Computed values

FeCoPtNi (space group Pmmm, No. 47), +2% biaxial strain in the (001) plane / DFT-LDA / total magnetic moment per atom 1.4 μB/atom [observed: unstrained Fe0.25Co0.25Ni0.25Pt0.25 (alloy, Fm-3m): saturation moment per atom = 1.456 μB (50 K, isothermal magnetization curve)]
CsSrFe4As4 (space group C2/m) / GGA-PBE / DOS near EF (about ±0.2 eV) 0.760 states/eV per atom / spin polarization near the Fermi level -20.73 % / largest single-site spin moment (m_max) 1.403 Bohr magnetons
hcp Cu (space group P63/mmc), -1.6% biaxial strain in the (0001) plane / GGA-PBEsol / lattice parameter a 2.484 Å / cell parameter along the c axis 4.167 Å / crystal density 9.480 g/cm³ / mean nearest-neighbor separation 2.484 Å / minimum first-shell distance around Cu 2.484 Å / maximum first-shell bond length around copper 2.529 Å [observed: unstrained Cu (Fm-3m): density = 8900 kg/m³ (300 K)]
W2Mo2Se7Te (space group P3m1, No. 156) / DFT-LDA / directionally averaged hole effective mass (harmonic mean) 1.325 m₀
YSc6N7 (space group C2/m, No. 12), +2% biaxial strain in the (010) plane / GGA-PBEsol / maximum first-shell bond length around yttrium 2.372 Å / strain along the (010) plane normal -0.896 %
Si2CGe (space group I-42d, No. 122), +1% biaxial strain in the (001) plane / DFT-LDA / volume per atom 15 Å^3/atom
AgYNF (space group P3m1, No. 156) / optB88-vdW (remark: doubtful) / volume per atom 17 Å^3/atom
24R-SiC (space group R3m), +0.75% uniaxial strain along [0001] / DFT-LDA / energy relative to the unstrained structure 0.964 meV/atom / uniaxial normal stress (compression negative) 4.075 GPa
cubic BaSnO3, +0.5% uniaxial strain along [111] / GGA-PBEsol / minimum optical phonon frequency ω_min at the Γ point (imaginary modes negative) 121.1 1/cm
In4SbAs3 (space group P-43m) / MS2 / volume per atom 30 Å^3/atom
VAlO3 (space group R-3, No. 148), -3% biaxial strain in the (0001) plane / MACE-MPA-0 (machine-learned potential) / energy relative to the unstrained structure 22.45 meV/atom / average in-plane stress (tensile positive) -12.65 GPa
CdZnSe2 (space group I-42d, No. 122) / DFT-LDA / elastic constant C33 77.30 GPa / elastic constant C44 29.16 GPa / Hill-averaged Poisson ratio 0.348 / isotropic aggregate VP 4.026 km s⁻¹ / isotropic aggregate VS 1.945 km s⁻¹ / Debye temperature from elastic wave velocities 222.9 K
PbAl2TiO6 (space group P-3m1, No. 164) / GGA-PBEsol / theoretical band gap Eg 0.0 eV
ZrHfO4 (space group P21/c, No. 14), -2.25% uniaxial strain along [001], other dimensions held / MACE-MPA-0+D3(BJ) (machine-learned potential) (remark: without LO-TO splitting) / highest Γ-point phonon frequency 780 1/cm
InAlN2 (space group P3m1), +1.5% biaxial strain in the (0001) plane / HSE06@PBE / theoretical band gap Eg 2.2 eV [observed: Al0.5In0.5N (alloy, wurtzite, P63mc): optical gap = 2.56 eV (film, sputtered on sapphire, degenerate n-type 10^20-10^21 cm-3, Burstein-Moss shifted)]
HfTi5C2N2 (space group C2, No. 5) / GGA-PBEsol / formation enthalpy -1.2 eV/atom
theta-Al2O3 (space group C2/m, No. 12), +3% biaxial strain in the (001) plane / GGA-PBE (remark: doubtful) / energy relative to the unstrained structure 20.38 meV/atom
alpha-Sn (space group Fd-3m) / GFN1-xTB (tight binding) (remark: without LO-TO splitting) / highest Γ-point phonon frequency 214 1/cm [observed: Sn (diamond cubic (alpha-Sn), Fd-3m): highest zone-centre phonon = 198 cm⁻¹ (film, 300 K, Raman spectroscopy)]
Hf2Te3Se, sheet / r2SCAN meta-GGA (remark: doubtful: it includes the strain energy of another functional's geometry) / formation enthalpy -1.1 eV/atom
Bi2S3 (space group R-3m, No. 166) / PET-MAD-S 1.6+D3(BJ) (machine-learned potential) / volume per atom 26 Å^3/atom [observed: Bi2S3 (Pnma): volume = 24.91 Å³/atom (diffraction)]
PdPt3Ge2Si2 (space group Pm) / SevenNet-0 (machine-learned potential) / formation enthalpy -0.6 eV/atom
HgSiBi2 (space group P3m1, No. 156), at 1.5 GPa / GGA-PBEsol / DOS near EF (about ±0.2 eV) 0.512 states/eV per atom / average Fermi velocity 4.795 10⁵ m/s
YTaO4 (space group P2/c, No. 13) / HSE06 hybrid DFT / theoretical band gap Eg 5.7 eV [observed: optical gap = 5.1 eV (at an unstated temperature, from absorption and luminescence, on a powder)]
HfVS4 (space group P-6m2, No. 187), +1.6% biaxial strain in the (0001) plane, other dimensions held / PBE+D3(BJ) / mean nearest-neighbor separation 2.472 Å / minimum first-shell distance around V 2.421 Å / maximum first-shell bond length around vanadium 2.421 Å